Simulation summary

NaTiPoTe (R-3m, rhombohedral) by DFT-PBEsol => volume per atom 26.8 Å³ per atom
Si5GeSn4 (R3m, rhombohedral) by hybrid DFT (HSE06) => volume per atom 25.9 Å³ per atom
ScWV4 (F-43m) by DFT (r2SCAN) => theoretical density 7.966 g cm⁻³, mean NN distance 2.657 Å, lattice parameter a 7.118 Å, average W-site bond length (16 nearest neighbors) 2.984 Å
HgGa2PbBr4 (C2/m, monoclinic) by DFT (r2SCAN) => volume per atom 31.2 Å³ per atom
ScZrSi2Bi2 (P4mm, tetragonal) by HISS => B_0 87 GPa
MgYNi2P2 (P-3m1) by DFT-PBEsol => wavenumber of the lowest-lying optical phonon at the Brillouin zone centre (negative if imaginary) 71.28 1/cm, 300 K lattice-scattering resistivity in the basal plane 13.60 μΩ cm, c-axis electron-phonon resistivity at 300 K 84.67 μΩ cm, electron-phonon mass enhancement parameter λ 0.291, electronic mean free path ℓ at 300 K 9.087 nm
MgRuGa (Pmmm) by DFT (LDA) => volume per atom 17.4 Å³ per atom
HfSiO4 (I41/amd), +2% biaxial strain in the (100) plane by DFT-PBEsol => wavenumber of the lowest-lying optical phonon at the Brillouin zone centre (negative if imaginary) 139.2 1/cm, average lattice thermal conductivity at 300 K 13.58 W/mK, in-plane (⊥ c) lattice thermal conductivity at 300 K 13.36 W/mK, phonon thermal conductivity along the c-axis at 300 K 14.02 W/mK, directionally averaged lattice thermal conductivity at 300 K without isotope scattering 13.66 W/mK [measured: unstrained HfSiO4 (I41/amd): thermal conductivity 13.3 W/(m K) (polycrystal, 97.6% dense, 303 K, laser flash and hot disk)]